{"compound": "ScPtPd2", "space_group": "P4/mmm", "system": "at 15 GPa", "method": "PET-OMat-S (machine-learned potential)", "volume [Å³ per atom]": 14.9}
{"compound": "Na3As-type Li3P", "system": "at 6 GPa", "experimental value": "Li3P (P63/mmc) at ambient pressure: volume 14.63 Å³/atom (167 K, diffraction)", "method": "LDA", "volume [Å³ per atom]": 12.3}
{"compound": "Ti4V2CN", "space_group": "P-3m1", "method": "HSE06", "volume [Å³ per atom]": 12.8}
{"compound": "AgSn2", "space_group": "R-3m", "method": "LDA", "volume [Å³ per atom]": 24.1}
{"compound": "Al2Se5", "space_group": "C2/m", "system": "-1% uniaxial deformation along [010]", "method": "SCAN+rVV10", "volume [Å³ per atom]": 24.9}
{"compound": "SrCa2Ga", "space_group": "P4mm", "method": "PET-OMAD-S (machine-learned potential)", "volume [Å³ per atom]": 34.3}
{"compound": "NO2", "space_group": "Im-3", "experimental value": "volume 12.94 Å³/atom (100 K, diffraction)", "method": "LDA", "volume [Å³ per atom]": 10.8}
{"compound": "KSr2SbO", "space_group": "P4/mmm", "method": "PBEsol", "volume [Å³ per atom]": 26.1}
{"compound": "Cd4SeTe3", "space_group": "Amm2", "method": "PET-OMAD-S (machine-learned potential)", "volume [Å³ per atom]": 32.7}
{"compound": "TiTe", "space_group": "Pnma", "experimental value": "TiTe (P63/mmc): volume 20.34 Å³/atom (diffraction)", "method": "SevenNet-l3i5 (machine-learned potential)", "volume [Å³ per atom]": 21.5}
{"compound": "CoSi2", "space_group": "I4/mcm", "experimental value": "CoSi2 (Fm-3m): volume 12.87 Å³/atom (diffraction)", "method": "r2SCAN", "volume [Å³ per atom]": 11.8}
{"compound": "Ti3Ta2NbW3Al3", "space_group": "Cmm2", "method": "HSE06", "volume [Å³ per atom]": 16.4}
{"compound": "HfPt2In", "space_group": "P4/mmm", "method": "PET-MAD-S 1.6 (machine-learned potential)", "remark": "doubtful: it relaxed to a cell whose proportions differ from the given one's by over 8%", "volume [Å³ per atom]": 18.2}
{"compound": "Tl3InF4", "space_group": "I4mm", "method": "rVV10", "volume [Å³ per atom]": 21.1}
{"compound": "SrPt4Ag", "space_group": "F-43m", "method": "PET-MAD-S 1.6 (machine-learned potential)", "volume [Å³ per atom]": 18.5}
{"compound": "Sc2Se3", "space_group": "Pnma", "system": "biaxial ε_∥ = +3%, (001) plane", "method": "vdW-DF3-opt1", "volume [Å³ per atom]": 21.2}
{"compound": "MgSc2Rh", "space_group": "P4mm", "system": "at 6 GPa", "method": "r2SCAN", "volume [Å³ per atom]": 18.5}
{"compound": "ZrV2GaN", "space_group": "Cmcm", "method": "HSE06", "volume [Å³ per atom]": 13.3}
{"compound": "In2NP", "space_group": "P3m1", "method": "PET-MAD-S 1.6 (machine-learned potential)", "volume [Å³ per atom]": 20.2}
{"compound": "SnGe5C2", "space_group": "R3m", "method": "r2SCAN", "volume [Å³ per atom]": 18.8}
{"compound": "MnGa4", "space_group": "Im-3m", "system": "at 8 GPa", "method": "vdW-DF2", "volume [Å³ per atom]": 17.8}
{"compound": "MAX-phase V2GaC", "method": "PET-MAD-S 1.6 (machine-learned potential)", "volume [Å³ per atom]": 11.8}
{"compound": "Ti3Cu4", "space_group": "I4/mmm", "system": "-0.5% uniaxial deformation along [001]", "experimental value": "unstrained Ti3Cu4 (I4/mmm): volume 13.86 Å³/atom (diffraction)", "method": "r2SCAN", "volume [Å³ per atom]": 13.7}
{"compound": "LiTaTe2", "space_group": "P63/mmc", "method": "PET-OMat-S (machine-learned potential)", "volume [Å³ per atom]": 22.9}
{"compound": "SrCa4O5", "space_group": "C2/m", "system": "biaxial ε_∥ = +0.8%, (001) plane", "method": "rigid-ion Morse (force field)", "volume [Å³ per atom]": 14.4}
{"compound": "Li2TiSe3", "space_group": "Imm2", "method": "MS2", "volume [Å³ per atom]": 24.3}
{"compound": "MnHg3Se4", "space_group": "P-42m", "method": "HISS", "volume [Å³ per atom]": 28.1}
{"compound": "HgHfPd", "space_group": "P4/nmm", "method": "SevenNet-l3i5 (machine-learned potential)", "volume [Å³ per atom]": 20.0}
{"compound": "GaAl2N3", "space_group": "Cmc21", "method": "r2SCAN", "volume [Å³ per atom]": 10.7}
{"compound": "In5AlN6", "space_group": "P3m1", "method": "r2SCAN", "volume [Å³ per atom]": 14.7}
{"compound": "Pt4Pd6LiCu", "space_group": "I4/mmm", "method": "PBEsol", "volume [Å³ per atom]": 14.1}
{"compound": "GeTa2C2Sn", "space_group": "I-4m2", "method": "HISS", "volume [Å³ per atom]": 17.2}